{"compound": "delafossite YCuO2", "space_group": "No. 166", "method": "hybrid DFT (HSE06)", "compression modulus [GPa]": 125}
{"compound": "Mn2RuC6N6", "space_group": "P-31m", "method": "WC", "magnetic moment [μB/atom]": 0.0}
{"compound": "YSc2Au3", "space_group": "No. 123", "method": "OFR2", "DOS within ~0.2 eV of EF [states/eV per atom]": 0.658}
{"compound": "ErPdAs2", "space_group": "No. 129", "system": "keeping the UPdAs2 lattice", "method": "HISS", "DOS within ~0.2 eV of EF [states/eV per atom]": 0.810, "spin polarization P close to the Fermi level [%]": -41.81, "max. atomic spin moment ms [μB]": 2.486}
{"compound": "ordered Si0.5Ge0.375Sn0.125", "space_group": "No. 38", "system": "under an applied pressure of 1 GPa", "method": "hybrid DFT (HSE06)", "calculated lowest direct bandgap [eV]": 0.749}
{"compound": "LuY2Fe9", "space_group": "No. 166", "method": "SOGGA", "DOS within ~0.4 eV of EF [states/eV per atom]": 1.038, "spin polarization P close to the Fermi level [%]": -10.82, "max. atomic spin moment ms [μB]": 1.895}
{"compound": "NbW3Co8", "space_group": "No. 115", "method": "hybrid DFT (HSE06)", "magnetic moment [μB/atom]": 1.5}
{"compound": "aluminum telluride (Al2Te3)", "space_group": "No. 109", "method": "WC", "me* [m_e]": 0.39}
{"compound": "ZrNbW4Cr2N4", "space_group": "I4mm", "system": "-2.4% uniaxial strain along [001]", "method": "DFT (r2SCAN)", "average strain perpendicular to the loading direction [%]": 0.528}
{"compound": "Ba4Au2SbP", "space_group": "P2/m", "system": "on the lattice of Ba4Au2AsP", "method": "TASK", "calculated lowest direct bandgap [eV]": 0.886}
{"compound": "NaInSe2", "space_group": "No. 166", "system": "keeping the NaInS2 lattice", "method": "DFT (LDA)", "calculated lowest direct bandgap [eV]": 1.166}
{"compound": "Fe2Ga2Te5", "space_group": "No. 164", "method": "PBEsol+DMFT", "remark": "not the ground state", "largest lasting magnetic moment of any d shell in the paramagnetic regime [μB]": 3.835, "highest instantaneous on-site magnetic moment of the d electrons [μB]": 3.879}
{"compound": "MgCd2ZnTe4", "space_group": "Pmm2", "method": "DFT-PBEsol", "V/N [Å3/atom]": 32}
{"compound": "CaIn2SiO6", "space_group": "No. 9", "system": "(001) plane strained biaxially by -2.4%", "method": "hybrid DFT (HSE06)", "calculated lowest direct bandgap [eV]": 3.914}
{"compound": "ordered Ge0.6Sn0.4Se0.2Te0.8", "space_group": "No. 44", "system": "+3% equibiaxial strain in (001), other strain components zero", "method": "DFT (r2SCAN)", "calculated energy gap [eV]": 0.3}
{"compound": "V3Zn2", "space_group": "No. 139", "system": "+1% [110] uniaxial strain", "method": "N12", "V/N [Å3/atom]": 13}
{"compound": "ScInAl2O6", "space_group": "Cm", "system": "on the lattice of InGaAl2O6", "method": "DFT-PBEsol", "static dielectric constant κ": 15}
{"compound": "PdAg", "space_group": "No. 59", "method": "rev-vdW-DF2", "remark": "doubtful: the average over energy may be far from the value at the Fermi level itself, and can even change the other way", "DOS within ~0.2 eV of EF [states/eV per atom]": 0.639}
{"compound": "SrGaP2O8", "space_group": "C2/m", "method": "OFR2", "DOS within ~0.4 eV of EF [states/eV per atom]": 0.650}
{"compound": "CsHgAlF6", "space_group": "No. 149", "method": "PET-MAD-S 1.6 (machine-learned potential)", "compression modulus [GPa]": 34}
{"compound": "TiTe3", "space_group": "P21/m", "system": "+1.5% uniaxial strain along [100]", "method": "r2SCAN+D3(BJ)", "DOS within ~0.2 eV of EF [states/eV per atom]": 0.324, "strain energy per atom [meV per atom]": 1.668, "stress along the uniaxial loading direction (positive for tension) [GPa]": 1.238}
{"compound": "C20H16Br2", "space_group": "No. 2", "system": "under an applied pressure of 6 GPa", "method": "r2SCAN+D4", "remark": "doubtful: the cell isn't fully relaxed", "V/N [Å3/atom]": 8, "experimental value": "C20H16Br2 (P-1) at ambient pressure: volume 10.60 Å³/atom (133 K, diffraction)"}
{"compound": "Cs2SnH5F", "space_group": "No. 107", "method": "DFT (LDA)", "V/N [Å3/atom]": 18}
{"compound": "Al4NPSb2", "space_group": "No. 160", "method": "revTPSS", "remark": "doubtful: it includes the strain energy of another functional's geometry", "E_form [eV atom⁻¹]": -0.1}